First-principles data

r2SCAN50 run on ScAl₅N₆ (scandium aluminum nitride) [P4̄m2] finished: calculated lowest direct bandgap = 6.875 eV
M06-SX run on ZrPt₂S₂Se₄ [P3m1] finished: calculated lowest direct bandgap = 1.232 eV
r2SCAN run on HfZrSi₂O₈ [I4̄], (001) in-plane biaxial strain of -2.4% finished: calculated lowest direct bandgap = 5.234 eV
r2SCAN0 run on Cd3Hg2Zn3S8 [P3m1], -2% biaxial strain in the (0001) plane finished: calculated lowest direct bandgap = 2.466 eV
DD-r2SCANH+SOC run on Li₂SiS₃ [Cc] finished: calculated lowest direct bandgap = 5.250 eV
HSE06 run on Ga₂Al₂BP₅ [R3m] finished: calculated lowest direct bandgap = 1.656 eV, directionally averaged hole effective mass (harmonic mean) = 0.286 m0
r2SCAN run on NaK₂F₃ (sodium potassium fluoride) [I4/mmm] finished: calculated lowest direct bandgap = 6.679 eV
DD-r2SCANH run on Lu₂Si₂O₇ [C2/m] finished: calculated lowest direct bandgap = 8.257 eV [lab value: optical gap = 7.15 eV (10 K, exciton peak in synchrotron VUV luminescence excitation)]